{"compound": "CaPdAs", "space_group": "P-6m2", "method": "rMS-RPBEl", "enthalpy of formation [eV/atom]": -0.96}
{"compound": "Ir4NiAu", "space_group": "P4/mmm", "method": "DFT (LDA)", "enthalpy of formation [eV/atom]": 0.15}
{"compound": "TiZnSi", "space_group": "Cmcm", "method": "DFT-r2SCAN", "enthalpy of formation [eV/atom]": -0.36}
{"compound": "Ga2ScAsS3", "space_group": "Cm", "method": "DFT-PBEsol", "enthalpy of formation [eV/atom]": -0.82}
{"compound": "CdHgBi2As2", "space_group": "Pm", "method": "DFT-HSE06", "enthalpy of formation [eV/atom]": 0.07}
{"compound": "KBa2PO", "space_group": "P4/mmm", "method": "MACE-MPA-0 (machine-learned potential)", "enthalpy of formation [eV/atom]": -1.35}
{"compound": "Cd2SnS2Te", "space_group": "P3m1", "method": "DFT-PBEsol", "enthalpy of formation [eV/atom]": -0.35}
{"compound": "AgGaSe2", "space_group": "R-3m", "method": "DFT-HSE06", "enthalpy of formation [eV/atom]": -0.37, "observed": "AgGaSe2 (I-42d): formation enthalpy = -239.4 kJ/mol (298 K, EMF)"}
{"compound": "Pd8Te", "space_group": "I4/mmm", "method": "DFT-HSE06", "enthalpy of formation [eV/atom]": -0.24}
{"compound": "Al2In2PAsSb2", "space_group": "Fmm2", "method": "PBEsol+D3(BJ)", "remark": "doubtful: it includes the strain energy of another functional's geometry", "enthalpy of formation [eV/atom]": -0.10}
{"compound": "Li4Sr3Ge2N6", "space_group": "C2/m", "method": "DFT-HSE06", "enthalpy of formation [eV/atom]": -0.60}
{"compound": "zinc-blende GaP", "space_group": "F-43m", "method": "DFT-PBEsol", "enthalpy of formation [eV/atom]": -0.41, "observed": "formation enthalpy = -102.5 kJ/mol (cubic, 298 K)"}
{"compound": "CuNb2S6", "space_group": "P-1", "method": "MACE-MPA-0 (machine-learned potential)", "enthalpy of formation [eV/atom]": -0.53}
{"compound": "GeSn2Se6", "space_group": "C2/m", "method": "optB88-vdW", "remark": "doubtful: it includes the strain energy of another functional's geometry", "enthalpy of formation [eV/atom]": -0.19}
{"compound": "Mg2ScCu", "space_group": "F-43m", "method": "rev-vdW-DF2", "enthalpy of formation [eV/atom]": -0.06}
{"compound": "Hf2SiGeO8", "space_group": "C222", "method": "SCAN+rVV10", "enthalpy of formation [eV/atom]": -3.04}
{"compound": "BAlNAs", "space_group": "R3m", "method": "PET-OMat-S (machine-learned potential)", "enthalpy of formation [eV/atom]": -0.17}
{"compound": "Ru3Cu2Ag", "space_group": "P3m1", "method": "MACE-MPA-0 (machine-learned potential)", "enthalpy of formation [eV/atom]": 0.26}
{"compound": "PtCu3", "space_group": "R-3m", "method": "SOGGA", "enthalpy of formation [eV/atom]": -0.05, "observed": "PtCu3 (Pm-3m): formation enthalpy = -43.2 kJ/mol"}
{"compound": "Mo3Rh2Pt", "space_group": "P4/mmm", "method": "DFT (LDA)", "remark": "doubtful: it includes the strain energy of another functional's geometry", "enthalpy of formation [eV/atom]": -0.23}
{"compound": "VInO2", "space_group": "R-3m", "method": "DFT-r2SCAN", "enthalpy of formation [eV/atom]": -1.99}
{"compound": "Cu2SiS3", "space_group": "Cmc21", "method": "PET-OMat-S (machine-learned potential)", "enthalpy of formation [eV/atom]": -0.45}
{"compound": "CaLaAg2", "space_group": "Fm-3m", "method": "DFT-PBEsol", "enthalpy of formation [eV/atom]": -0.29}
{"compound": "NaInHfF6", "space_group": "P312", "method": "DFT (LDA)", "remark": "doubtful: it includes the strain energy of another functional's geometry", "enthalpy of formation [eV/atom]": -3.22}
{"compound": "MoAu2Ag", "space_group": "P4/mmm", "method": "DFT (LDA)", "remark": "doubtful: it includes the strain energy of another functional's geometry", "enthalpy of formation [eV/atom]": 0.09}
{"compound": "Ag2ZnSiS2Se2", "space_group": "Fmm2", "method": "r2SCAN+SOC", "enthalpy of formation [eV/atom]": -0.51}
{"compound": "Al5PAs4", "space_group": "I-4m2", "method": "PBEsol+D3(BJ)", "enthalpy of formation [eV/atom]": -0.39}
{"compound": "Zr6GaGe", "space_group": "P-6m2", "method": "DFT-r2SCAN", "enthalpy of formation [eV/atom]": -0.37}
{"compound": "La2Ir", "space_group": "Pnnm", "method": "DFT-r2SCAN", "enthalpy of formation [eV/atom]": -0.68}
{"compound": "KRhSSe", "space_group": "R3m", "method": "DFT-r2SCAN", "enthalpy of formation [eV/atom]": -0.89}
{"compound": "InHfSb", "space_group": "P4/nmm", "method": "DFT-r2SCAN", "enthalpy of formation [eV/atom]": -0.29}
{"compound": "KBeN", "space_group": "Cmce", "method": "DFT-r2SCAN", "enthalpy of formation [eV/atom]": -0.65}